{"formula": "CeFe8Rh4 intermetallic", "sg": "I4/mmm, no. 139", "xc": "r²SCAN", "largest atomic moment [μB]": 3.11, "magnetisation [T]": 1.53, "size of the spin polarisation at Fermi level [%]": 50}
{"formula": "BaSrOI2", "sg": "Ima2, no. 46", "xc": "HSE", "computed band gap [eV]": 4.22}
{"formula": "potassium copper chromium fluoride (KCuCrF6)", "sg": "I-4m2, no. 119", "xc": "r²SCAN", "density [g/cm³]": 3.64, "cohesive energy [eV/atom]": 4.18}
{"formula": "aluminum ruthenium oxide (AlRuO4)", "sg": "C2/m, no. 12", "xc": "a test of r²SCAN+rVV10's magnetic order (no splitting calculated)", "mean altermagnetic splitting in HSE06 [eV]": 0.000}
{"formula": "cesium manganese sulfide (Cs2MnS2)", "sg": "Ibam, no. 72", "xc": "r²SCAN+rVV10", "volume [Å³ per atom]": 31.9, "experiment": "volume = 33.54 Å³/atom (diffraction)"}
{"formula": "Ti2O2N", "sg": "P-3m1", "xc": "r²SCAN+rVV10", "density [g/cm³]": 4.50, "energy above competing phases [meV/atom]": 142, "cohesive energy [eV/atom]": 6.76, "states at Fermi level [per eV per atom]": 0.45}
{"formula": "Ta2TeSe3", "sg": "R3m", "xc": "rev-vdW-DF2", "energy of formation [eV per atom]": -0.68}
{"formula": "sodium cadmium oxide (Na2CdO2)", "sg": "Cc, no. 9", "xc": "r²SCAN", "volume [Å³ per atom]": 14.2}
{"formula": "thallium nickel sulfide (TlNi2S3)", "sg": "P-3m1, no. 164", "xc": "GGA-PBE", "energy of formation [eV per atom]": -0.39}
{"formula": "Ir2Cu5Al8 intermetallic", "sg": "P4/mmm, no. 123", "xc": "r²SCAN", "volume [Å³ per atom]": 13.7}
{"formula": "barium dysprosium nickel oxide (BaDy2NiO5)", "sg": "Immm, no. 71", "xc": "r²SCAN+U", "energy of formation [eV per atom]": -3.16}
{"formula": "RbMg8Se8Br", "sg": "Pmc21, no. 26", "xc": "r²SCAN", "volume [Å³ per atom]": 27.6}
{"formula": "potassium zinc phosphide (KZn4P3)", "sg": "R-3m, no. 166", "xc": "LAK", "net moment [μB per atom]": 0.00}
{"formula": "cesium nickel chromium sulfide (Cs2NiCrS4)", "sg": "C2, no. 5", "xc": "r²SCAN", "computed least direct gap [eV]": 0.62}
{"formula": "TiNb2Sn intermetallic", "sg": "P42/mmc, no. 131", "xc": "r²SCAN", "largest atomic moment [μB]": 0.72, "magnetisation [T]": 0.20, "size of the spin polarisation at Fermi level [%]": 12, "lead of parallel spins over the best other order [meV per magnetic atom]": 8}
{"formula": "Ti5Al2 intermetallic", "sg": "Cmmm, no. 65", "xc": "r²SCAN", "volume [Å³ per atom]": 16.9}
{"formula": "K2Mn2CrS4", "sg": "Ibam", "case": "transition: Néel", "xc": "PBE force theorem", "Curie-Weiss temperature by the force theorem [K]": -1809, "magnon bandwidth by the force theorem [meV]": 208, "magnon speed by the force theorem [km/s]": 41.2}
{"formula": "Mn2Fe2PtZn intermetallic", "sg": "P4/nmm, no. 129", "xc": "r²SCAN", "density [g/cm³]": 9.87, "energy above competing phases [meV/atom]": 97, "cohesive energy [eV/atom]": 4.04, "states at Fermi level [per eV per atom]": 0.43}
{"formula": "strontium manganese oxide (Sr4Mn3O9)", "sg": "I4mm, no. 107", "xc": "r²SCAN+U", "largest atomic moment [μB]": 3.12, "magnetisation [T]": 0.00, "lead of parallel spins over the best other order [meV per magnetic atom]": -40}
{"formula": "VFe2Os intermetallic", "sg": "F-43m, no. 216", "xc": "r²SCAN", "largest atomic moment [μB]": 2.98, "magnetisation [T]": 1.16, "size of the spin polarisation at Fermi level [%]": 28, "lead of parallel spins over the best other order [meV per magnetic atom]": 71.8}
{"formula": "Ag3Ga intermetallic", "sg": "P63/mmc, no. 194", "xc": "r²SCAN", "shear modulus [GPa]": 18, "Young's modulus [GPa]": 52}
{"formula": "uranium rhodium boride (U2Rh6B)", "sg": "Fm-3m, no. 225", "xc": "r²SCAN", "volume [Å³ per atom]": 15.2}
{"formula": "IrSi3BAs4", "sg": "P1, no. 1", "case": "start: r²SCAN", "xc": "G0W0 from r²SCAN", "least direct gap by G0W0 from r2SCAN [eV]": 2.34, "excess of the least direct gap over the band gap by G0W0 from r2SCAN [eV]": 0.06}
{"formula": "AuTa5AsN3", "sg": "P3m1, no. 156", "xc": "r²SCAN", "computed band gap [eV]": 0.00}
{"formula": "LiSbS2", "sg": "Cm, no. 8", "xc": "rev-vdW-DF2", "net moment [μB per atom]": 0.00}
{"formula": "CrO(OH)", "sg": "P213, no. 198", "xc": "r²SCAN+rVV10", "density [g/cm³]": 4.77, "energy above competing phases [meV/atom]": 89, "cohesive energy [eV/atom]": 4.84, "experiment": "CrO(OH) (bracewellite, Pnma): density = 4.47 g/cm³ (single crystal)"}
{"formula": "magnesium hafnium sulfide (Mg2Hf5S8)", "sg": "P2/m, no. 10", "xc": "r²SCAN", "computed band gap [eV]": 0.00}
{"formula": "manganese aluminum chloride (MnAl2Cl8)", "sg": "C2/m, no. 12", "xc": "r²SCAN+U", "remark": "the magnetic order is undecided", "net moment [μB per atom]": 0.45}
{"formula": "rutile PdO2", "xc": "GGA-PBE", "energy of formation [eV per atom]": -0.29}
{"formula": "KAsTeO6", "sg": "Imma, no. 74", "case": "no spin", "xc": "r²SCAN+rVV10", "energy of formation [eV per atom]": -1.44}
{"formula": "CaThI6", "sg": "P-31c", "xc": "r²SCAN+rVV10", "energy of formation [eV per atom]": -1.52}
{"formula": "vanadium cobalt boride (VCo3B2)", "sg": "P6/mmm, no. 191", "xc": "r²SCAN", "largest atomic moment [μB]": 1.70, "magnetisation [T]": 0.15, "size of the spin polarisation at Fermi level [%]": 44, "lead of parallel spins over the best other order [meV per magnetic atom]": 20}